## Y2VMnC3 in No. 12
r²SCAN results
computed bandgap: 0.00 eV

## AgHg6InSi4O4F24 in P1
r²SCAN results
computed bandgap: 0.37 eV

## ZnAl2SiO6 in No. 14
r²SCAN results
computed bandgap: 4.56 eV

## Ba3Mn4Zn3As4Te4 in I-4m2
HSE06 results
computed bandgap: 1.20 eV

## N3Cl in Pbcm
HSE06+D3 results
computed bandgap: 3.84 eV

## boron monoxide in No. 58
HSE06 results
computed bandgap: 4.09 eV

## Ca3Ti2O6 in No. 12
r2SCAN+U results
computed bandgap: 1.56 eV

## MgMo2Se7 in No. 1
r2SCAN+rVV10 results
computed bandgap: 0.17 eV

## MgCo2O3 in No. 164
r2SCAN+U results
computed bandgap: 2.86 eV

## Ca2Ag(PO4)2 in No. 2
HSE06 results
computed bandgap: 2.15 eV

## Ge2TeO6 in No. 162
HSE06 results
computed bandgap: 3.06 eV

## (CH6N3)(H2AsO4) in No. 14
HSE06+D3 results
computed bandgap: 5.83 eV

## InTi3N3 in No. 194
r²SCAN results
computed bandgap: 0.00 eV

## aluminum phosphate in No. 65
DD-RSH-CAM results
computed bandgap: 7.23 eV
measured: AlPO4 (phase not stated): optical gap = 8.1 eV

## magnesium zirconate in No. 161
DD-r2SCANH with spin-orbit coupling results
computed bandgap: 7.60 eV

## GeBN2Cl in No. 63
r2SCAN+rVV10 results
computed bandgap: 3.99 eV

## BiNbO5 in No. 144
r2SCAN+rVV10 results
computed bandgap: 2.26 eV

## BaBe5P4 in I-4m2
HSE06 results
computed bandgap: 0.50 eV

## SrMn3HfN5 in P4/nmm
r²SCAN results
computed bandgap: 0.00 eV

## MgAl2SbAsSe4 in P3m1
G0W0 with spin-orbit coupling results
computed bandgap: 2.09 eV

## Cu2FeF6 in No. 14
HSE06 results
computed bandgap: 1.91 eV

## NiGeO3 in No. 33
r2SCAN+U results
computed bandgap: 2.59 eV

## NiInC in P-1
r²SCAN results
computed bandgap: 0.00 eV

## CSb3 in No. 150
r2SCAN+rVV10 results
computed bandgap: 0.00 eV

## Lu2In3P5 in No. 14
r2SCAN+rVV10 results
computed bandgap: 0.00 eV

## ZnTe2O3F4 in No. 31
G0W0 with spin-orbit coupling results
computed bandgap: 5.89 eV

## vanadium disilicide in No. 70
r²SCAN results
computed bandgap: 0.00 eV
measured: VSi2 (P6222): band gap = 0 eV (a metal, no gap)

## zinc germanium phosphide in No. 115
HSE06 results
computed bandgap: 0.93 eV
measured: ZnGeP2 (I-42d): band gap = 2.0 eV (single crystal, absorption edge and electroreflectance)

## BaSrYTaO6 in No. 4
DD-RSH-CAM with spin-orbit coupling results
computed bandgap: 6.54 eV

## Sr2Ag2O3 in No. 9
r²SCAN results
computed bandgap: 1.78 eV

## NbAuSn2 in No. 74
r²SCAN results
computed bandgap: 0.00 eV

## HgPd3Te4 in No. 164
HSE06 results
computed bandgap: 0.00 eV